{"formula": "orthorhombic ordered FrBr0.75I0.25", "sg": "Cmmm, no. 65", "xc": "r2SCAN", "a [angstrom]": 10.74, "cell parameter along the b axis [angstrom]": 15.19, "lattice constant c [angstrom]": 5.367, "mass density [g/cm^3]": 4.774, "average nearest-neighbor distance [angstrom]": 3.753}
{"formula": "rhombohedral Li2InBiCl6", "sg": "R-3, no. 148", "xc": "r2SCAN", "lowest optical phonon frequency at Γ (imaginary shown as negative) [cm⁻¹]": 26.39, "average high-frequency dielectric constant": 3.373, "mean long-wavelength refractive index": 1.837, "signed birefringence (n_ε − n_ω)": 0.005}
{"formula": "cubic IrAu3", "sg": "Pm-3m, no. 221", "xc": "vdW-DF-cx", "lowest optical phonon frequency at Γ (imaginary shown as negative) [cm⁻¹]": 103.6}
{"formula": "Ge2MoSiO6", "sg": "R3", "xc": "rVV10", "remark": "doubtful: the cell is unstable against strain in DFT", "C11 [GPa]": 127.7, "C12 [GPa]": 140.0, "C13 [GPa]": 18.01, "C33 [GPa]": 31.67, "C44 [GPa]": 7.57}
{"formula": "hexagonal SnCu", "sg": "P6/mmm, no. 191", "xc": "PBEsol", "V/N [Å³/atom]": 18.8, "observed": "SnCu (P63/mmc): volume = 19.33 Å³/atom (diffraction)"}
{"formula": "tetragonal LuCoIrGe2", "sg": "I-4m2, no. 119", "xc": "rev-vdW-DF2", "mean density of states in a window of roughly ±0.2 eV centred on E_F [states/eV per atom]": 0.435}
{"formula": "Cd2Mn5Te7", "sg": "R3m", "case": "on the lattice of Cd2Zn5Te7", "xc": "PBEsol+DMFT", "theoretical band gap [eV]": 1.68}
{"formula": "Pd2B", "sg": "Pnnm", "case": "+2% uniaxial strain along [001]", "xc": "MN15-L", "mean density of states in a window of roughly ±0.2 eV centred on E_F [states/eV per atom]": 0.260}
{"formula": "monoclinic Ca3La3As2PS3", "sg": "Cm, no. 8", "xc": "PBEsol", "harmonic average of the effective mass of holes over crystal directions [m_e]": 0.573, "modulus of rigidity (Hill average) [GPa]": 38.03, "Hill-averaged Young's modulus [GPa]": 94.61, "max. Γ phonon freq. (computed cell) [cm⁻¹]": 247.7, "ΔE_mix vs. R3m CaLaAsS and R3m CaLaPS [meV per atom]": 0.959, "ν_VRH": 0.244}
{"formula": "Hf2ZrMoN4", "sg": "Pmmm", "xc": "SevenNet-l3i5 (machine-learned potential)", "remark": "without LO-TO splitting", "highest phonon wavenumber at q = 0 (without LO–TO splitting) [cm⁻¹]": 511}
{"formula": "cubic barium fluoride", "xc": "GW (G₀W₀@PBE)", "theoretical lowest direct bandgap [eV]": 9.840, "observed": "smallest direct gap = 11.0 eV (far-UV reflectance)"}
{"formula": "hexagonal TiTaAl", "sg": "P6_3/mmc, no. 194", "xc": "r2SCAN", "phonon-limited basal-plane resistivity at room temperature [μΩ cm]": 37.61, "phonon contribution to the c-axis resistivity at room temperature [μΩ cm]": 24.79, "electron-phonon interaction constant lambda": 0.194, "electronic mean free path at room temperature [nm]": 8.837}